DFT results

Within MACE-MPA-0 (machine-learned potential), lead sesquioxide (Pb$_2$O$_3$) [#14] is found to have a volume of 16.4 Å³/atom. As measured, it has a volume of 15.28 Å³/atom (diffraction).